Computed values

[EAM (force field)] Fe6Co6PtNi (P4mm), +0.5% biaxial strain in the (100) plane: volume = 11.5 Å³ per atom
[PET-OMat-S (machine-learned potential)] MoW5 (Cmmm): volume = 16.1 Å³ per atom
[r2SCAN] Co2CaAs2 (I4/mmm): volume = 16.2 Å³ per atom
[PBE] NbTa2N3 (P-6), (10-10)-plane biaxial strain: +1%: volume = 11.7 Å³ per atom
[rev-vdW-DF2] ordered MoSe0.5Te1.5 (P3m1), (0001)-plane biaxial strain: +2.4%: volume = 24.9 Å³ per atom
[MACE-MPA-0 (machine-learned potential)] ScSb2FeO6 (R3m): volume = 14.7 Å³ per atom
[PBEsol] ordered Si0.5Ge0.25Sn0.25 (R3m), under uniaxial strain of -1% in the [0001] direction: volume = 24.2 Å³ per atom
[PBE+D3(BJ)] Zn2CdS3 (I-4m2): volume = 21.4 Å³ per atom
[PET-MAD-S 1.6 (machine-learned potential)] ordered W0.5Mo0.5O3 (P4/nmm), (110)-plane biaxial strain: -0.5%: volume = 14.0 Å³ per atom
[MACE-MPA-0 (machine-learned potential)] SnGe3Si2Sb8 (Pm): volume = 31.2 Å³ per atom
[Stillinger-Weber (force field)] ordered Cd0.5Hg0.5Se0.5Te0.5 (R3m), under uniaxial strain of -1% in the [0001] direction: volume = 30.8 Å³ per atom
[PET-MAD-S 1.6 (machine-learned potential)] TiZrHfN3 (P3m1): volume = 11.1 Å³ per atom
[rev-vdW-DF2] PtHfS4 (P2/m): volume = 20.4 Å³ per atom
[MACE-MPA-0+D3(BJ) (machine-learned potential)] M'-type TaYO4: volume = 12.4 Å³ per atom [measured: volume = 12.25 Å³/atom (diffraction)]
[PET-MAD-S 1.6 (machine-learned potential)] Au (Im-3m): volume = 17.8 Å³ per atom [measured: Au (Fm-3m): volume = 16.96 Å³/atom (diffraction)]
[PBE] Y3Fe3Ga4Al4 (Immm): volume = 17.6 Å³ per atom
[PBEsol] rock-salt PbTe: volume = 33.4 Å³ per atom [measured: volume = 29.18 Å³/atom (diffraction)]
[PBE+D3(BJ)] Sn2O (I41/amd): volume = 20.0 Å³ per atom
[Stillinger-Weber (force field)] Zn3SeTe2 (C2221): volume = 26.4 Å³ per atom
[rigid-ion Morse (force field)] Ba2TiSnO6 (P4/mmm), -0.75% biaxial strain in the (001) plane: volume = 13.3 Å³ per atom
[MACE-MPA-0 (machine-learned potential)] AlGa2LuO6 (Cm): volume = 11.7 Å³ per atom
[PBE+D3(BJ)] WReS3Se (P3m1): volume = 17.7 Å³ per atom
[PET-OMAD-S (machine-learned potential)] GaSc3N4 (Cmmm): volume = 10.7 Å³ per atom
[r2SCAN] TaSiC2 (P3m1): volume = 12.3 Å³ per atom
[SevenNet-l3i5 (machine-learned potential)] NbSi5C5Sn (Pm): volume = 13.4 Å³ per atom
[PET-OMAD-S (machine-learned potential)] stannite Cu2ZnSiTe4 (I-42m): volume = 26.2 Å³ per atom
[LAK] rock-salt ZrN: volume = 12.4 Å³ per atom [measured: volume = 11.99 Å³/atom (diffraction)]
[PBE] Sn2Ge3SiN8 (C2), +3.6% biaxial strain in the (001) plane: volume = 13.1 Å³ per atom
[PBEsol] Mo3TaTi2 (Cmmm): volume = 15.7 Å³ per atom
[r2SCAN] HfTa2CN2 (P3m1): volume = 11.2 Å³ per atom
[PBE+D3(BJ)] ordered Al0.5In0.5P (P-3m1): volume = 21.5 Å³ per atom
[PET-OMat-S+D3(BJ) (machine-learned potential)] ordered MoSe1.5Te0.5 (P3m1), 24% unlike-species pairs, P3m1 ordering: volume = 20.8 Å³ per atom